First-principles data

1. orthorhombic ordered PbMg0.5Zn0.5S2 [Pmmm, orthorhombic]: r2SCAN+rVV10 computed electronic band gap 0.0 eV
2. orthorhombic TaFeB2 [Pnma, orthorhombic]: PET-OMat-S (machine-learned potential) polycrystalline shear modulus in the Voigt-Reuss-Hill approximation 180.0 GPa, Hill Young's modulus EH 443.5 GPa, ω_max(Γ) of the simulation cell 827.5 cm⁻¹, Hill-averaged Poisson ratio 0.232, longitudinal wave velocity of the polycrystalline aggregate 6.828 km s⁻¹, transverse sound velocity vt of the polycrystalline aggregate 4.034 km s⁻¹
3. orthorhombic Zn2PtO4 [Cmmm, orthorhombic]: DFT-r2SCAN volume 11 Å^3/atom
4. AgAu3Al4O8 [R-3m]: DD-RSH-CAM computed electronic band gap 2.4 eV
5. monoclinic CdPbHg6Se8 [Pm, monoclinic]: DFT-HSE06 strong-absorption onset (α = 10 μm⁻¹) 2.061 eV, R at 589 nm 29.82 %, 589 nm refractive index 3.309, optical extinction coefficient at a wavelength of 589 nm 0.541, 193 nm refractive index 2.155, optical extinction coefficient at a wavelength of 193 nm 1.284
6. monoclinic C2N4O4S3 [C2/c, monoclinic]: PBE0 computed electronic band gap 3.5 eV
7. tetragonal ordered Mg0.5Zn0.5S0.25Se0.75 [P-421m, tetragonal]: MS-B86bl volume 24 Å^3/atom
8. orthorhombic ordered Cs2AgP0.5As0.5 [Amm2, orthorhombic]: PET-MAD-S 1.6 (machine-learned potential) lowest optical phonon frequency at Γ (imaginary shown as negative) 42.93 cm⁻¹
9. monoclinic Na6AsPS8 [Pm, monoclinic], -2% uniaxial strain parallel to [001]: DFT-HSE06 computed electronic band gap 3.5 eV
10. Sc4Sb2BiP [P-3m1]: HISS volume 24 Å^3/atom
11. orthorhombic ordered Ga0.8Al0.2As0.2P0.8 [Imm2, orthorhombic], applied [100]–[010] shear of +4.5%: SCAN+rVV10 effective mass of electrons 0.34 mₑ
12. tetragonal SrZrO3 [I4/mcm, tetragonal]: DFT-PBEsol volume 14 Å^3/atom [observed: SrZrO3 (Pnma): volume 13.79 Å³/atom (diffraction)]
13. MgTiSi2O7 [C2]: mBJ (remark: doubtful) harmonic mean of the directional hole effective masses 3.506 mₑ
14. orthorhombic CoPt3Ni4 [Imm2, orthorhombic], biaxially strained by +2% in the (100) plane, cell otherwise fixed: DFT-r2SCAN computed electronic band gap 0.0 eV
15. monoclinic MnNi5 [C2/m, monoclinic]: DFT-PBEsol average of the 12 shortest interatomic distances from the Mn site 2.471 Å
16. triclinic Si6CSn4Ge [P1, triclinic]: MS-B86bl (remark: doubtful: the gap is so narrow that the bands may be crossed or inverted) computed electronic band gap 0.1 eV
17. Co3AsO8 [R-3m], at 20 GPa: DFT-r2SCAN (remark: doubtful: the average over energy may be far from the value at the Fermi level itself, and can even change the other way) D(E) averaged from about 0.4 eV below to about 0.4 eV above EF 0.448 states/eV per atom
18. orthorhombic Co2Pd6Ni [Fmmm, orthorhombic]: DFT-r2SCAN magnetic moment 0.8 μ_B/atom
19. orthorhombic ordered Sc0.6In0.2Ga0.2N [Imm2, orthorhombic], biaxial ε∥ = -1.5%, (001) plane: DFT (LDA) computed electronic band gap 0.7 eV
20. orthorhombic KAgO2 [Pmmm, orthorhombic], biaxial ε∥ = -1%, (001) plane: PET-MAD-S 1.6 (machine-learned potential) volume 15 Å^3/atom
21. cubic LaYMn2Al6 [Fm-3m, cubic]: DFT-PBEsol B0 93 GPa
22. orthorhombic Nb3Mo13 [Amm2, orthorhombic]: PET-MAD-S 1.6 (machine-learned potential) lowest optical phonon frequency at Γ (imaginary shown as negative) 95.68 cm⁻¹
23. BaFePtP2 [F222], -4.5% uniaxial strain along [110], other dimensions held: PBEsol+DMFT max. long-lived d moment (PM state) 0.679 μ_B, instantaneous d-shell moment (maximum over sites) 1.839 μ_B, quasiparticle mass enhancement factor m*/mb 1.557
24. monoclinic ordered PbSnMg0.5Cd0.5Te3 [C2, monoclinic]: DFT-HSE06 (remark: doubtful: it includes the strain energy of another functional's geometry) E_f -0.5 eV atom⁻¹